Computed values

1. Fe2Co3Ni3 in P-4m2, -1.6% biaxial strain in the (001) plane: DFT-PBEsol lattice constant a 3.449 Å, c 7.017 Å, D_calc 9.242 g cm⁻³, mean nearest-neighbour distance 2.439 Å, shortest center-to-vertex distance in the Co coordination polyhedron 2.439 Å, longest Co–X distance (X = first-shell neighbor) 2.467 Å
2. MgZn4O5 in R3m, +3% biaxial strain in the (0001) plane: MACE-MPA-0 (machine-learned potential) strain energy 15.76 meV atom⁻¹, average in-plane normal stress (+ tensile, − compressive) 6.574 GPa
3. HfSnS4, free-standing 2D crystal, on the lattice of TiSnS4: hybrid DFT (HSE06) VBM depth below vacuum 6.99 eV
4. GeInSbTe4, free-standing 2D crystal: hybrid DFT (HSE06) (remark: doubtful) VBM depth below vacuum 5.56 eV
5. Ge4Sn in I-4m2: DFT-PBE D_calc 5.170 g cm⁻³, mean nearest-neighbour distance 2.562 Å, lattice constant a 4.202 Å, c 29.78 Å, mean Sn-site bond distance (CN = 4) 2.649 Å
6. TaNi3Cu3Ga in Pmmm, -2.4% uniaxial strain along [100], other dimensions held: DFT-PBEsol (remark: doubtful) longitudinal stress in uniaxial tension (+) or compression (−) -6.475 GPa
7. rock-salt ZrS: DFT-PBE incompressibility 136 GPa
8. BiSbTe3, free-standing 2D crystal, +1% biaxial strain in its plane: PBE0@PBE (remark: doubtful) VBM depth below vacuum 5.66 eV
9. NiRu2Zn in P4/mmm: DFT-PBEsol Debye temperature from elastic constants 330.3 K
10. zinc-blende SiGe in F-43m, +2% uniaxial strain along [111], other dimensions held: DFT-PBEsol direction-averaged hole mass mh (harmonic mean) 0.137 m_e, strain energy 4.486 meV atom⁻¹, longitudinal stress in uniaxial tension (+) or compression (−) 3.324 GPa
11. FeSb in Cmcm, +0.5% biaxial strain in the (001) plane: DFT-PBEsol lattice constant a 3.985 Å, unit-cell edge length b 6.846 Å, c 4.960 Å, D_calc 8.718 g cm⁻³, mean nearest-neighbour distance 2.542 Å, shortest center-to-vertex distance in the Fe coordination polyhedron 2.480 Å [observed: unstrained FeSb (hexagonal, P63/mmc): density 8.05 g/cm³ (X-ray diffraction)]
12. ScGe2SbTe5 in P3m1: rev-vdW-DF2 (remark: doubtful) electron effective mass 0.26 m_e
13. K3MgFe2F9 in Cmmm: DFT (r2SCAN) maximum site-projected spin moment 3.710 μB
14. Mg3ZnO4 in Cmmm, +2.4% biaxial strain in the (001) plane: GW (G₀W₀@PBE) calculated min. direct gap 5.274 eV
15. PbBi2SnO6 in R32: DFT (r2SCAN) calculated E_gap 1.09 eV
16. ZrSeTe, free-standing 2D crystal, -2% uniaxial strain in its plane, at right angles to a shortest lattice vector: PET-MAD-S 1.6 (machine-learned potential) strain energy 3.123 meV atom⁻¹, uniaxial stress (tension positive) -1.140 N/m
17. Sc3InAlN5 in C2/c: PET-OMat-S (machine-learned potential) formation enthalpy -1.31 eV per atom
18. Ba2ZrTiO6 in Fm-3m, at 5 GPa: DFT-PBE frequency of the lowest Γ-point optical mode (negative values denote imaginary frequencies) 112.6 1/cm, relative permittivity εr (electronic contribution, averaged over directions) 5.611, direction-averaged n(0) 2.369, optical birefringence (extraordinary minus ordinary) 0.000
19. Zn2PBr in P3m1: LAK (remark: doubtful: it includes the strain energy of another functional's geometry) formation enthalpy -0.63 eV per atom
20. Al3B3N5P in Amm2: LAK (remark: doubtful: it includes the strain energy of another functional's geometry) formation enthalpy -0.62 eV per atom
21. In2AlP2Sb in I-4m2: DFT (r2SCAN) frequency of the lowest Γ-point optical mode (negative values denote imaginary frequencies) 48.28 1/cm
22. ReMoO6 in P42_12, -3% biaxial strain in the (100) plane: DFT-PBEsol (remark: doubtful) strain energy 26.70 meV atom⁻¹
23. W2MoReS8 in Pmm2: rev-vdW-DF2 formation enthalpy -0.85 eV per atom
24. MgCdHgS3 in P3m1: DFT (LDA) atomic volume 23.7 Å³/atom
25. Ba4Zr3SnO12 in P4/mmm: DFT-PBEsol frequency of the lowest Γ-point optical mode (negative values denote imaginary frequencies) 58.87 1/cm
26. GaAlPAs in Pmm2, +1% biaxial strain in the (001) plane, other dimensions held: DFT-PBEsol (remark: doubtful) static dielectric constant κ 12.9
27. CoAgAl2 in P4/mmm: r²SCAN+rVV10 formation enthalpy -0.30 eV per atom
28. Ge5Si3 in Pmm2, +1.5% uniaxial strain along [100]: DFT-PBEsol atomic volume 22.0 Å³/atom
29. Sn2SSeTe2 in C2/m: SevenNet-0 (machine-learned potential) frequency of the lowest Γ-point optical mode (negative values denote imaginary frequencies) 18.63 1/cm
30. 1T-HfSe2 in P-3m1: HSE06@PBE calculated min. direct gap 2.275 eV [observed: smallest direct gap 2.02 eV (1T, reflectivity)]
31. Pt4Bi7Sb in R3, -0.8% biaxial strain in the (0001) plane: DFT-PBEsol lattice constant a 9.318 Å, c 11.87 Å, D_calc 13.20 g cm⁻³, mean nearest-neighbour distance 2.729 Å, shortest center-to-vertex distance in the Sb coordination polyhedron 2.667 Å, longest Sb–X distance (X = first-shell neighbor) 2.986 Å
32. cubic PbTiO3: DFT (r2SCAN) atomic volume 12.1 Å³/atom [observed: PbTiO3 (P4mm): volume 12.68 Å³/atom (298 K, diffraction)]